Computed values

Task: estimate the hybrid DFT (HSE06) result for tetragonal thallium cadmium selenide (Tl$_{2}$CdSe$_{4}$) in I$\bar{4}$.
Answer: calculated E$_{g}$ (direct) 0.91 eV
Experiment gives it a band gap of 0.84 eV (thiogallate type).

Task: estimate the hybrid DFT (HSE06) result for Cs2RbCoCl6 in Fm-3m.
Answer: calculated E$_{g}$ (direct) 3.54 eV

Task: estimate the HSE06+D3 result for NiAs-type MnSe in P63/mmc.
Answer: calculated E$_{g}$ (direct) 2.58 eV and ρ 5.83 g/cc
Experimentally, MnSe (F-43m) has a band gap of 3.4 eV (film). Experimentally, MnSe (cubic, Fm-3m) has a density of 5.59 g/cm³ (288 K).

Task: estimate the DFT (r2SCAN) result for rhombohedral B$_{2}$CsO$_{6}$Ta in R3m.
Answer: calculated E$_{g}$ (direct) 3.22 eV

Q: What does hybrid DFT (HSE06) give for monoclinic As$_{2}$ClO$_{4}$Y in P2/c?
A: The calculated E$_{g}$ (direct) is 4.42 eV.

Task: estimate the HSE06+D3 result for orthorhombic indium(I) iodide (InI) in Cmcm.
Answer: calculated E$_{g}$ (direct) 1.48 eV and ρ 5.79 g/cc
As measured, InI (Cmcm) has a density of 5.32 g/cm³ (orthorhombic, 298 K).

Task: estimate the hybrid DFT (HSE06) result for tetragonal sodium lutetium fluoride (NaLuF$_{4}$) in I4$_{1}$/amd.
Answer: calculated E$_{g}$ (direct) 9.06 eV

Task: estimate the hybrid DFT (HSE06) result for tetragonal potassium hexafluorotantalate (KTaF$_{6}$) in P4$_{2}$/mcm.
Answer: calculated E$_{g}$ (direct) 8.65 eV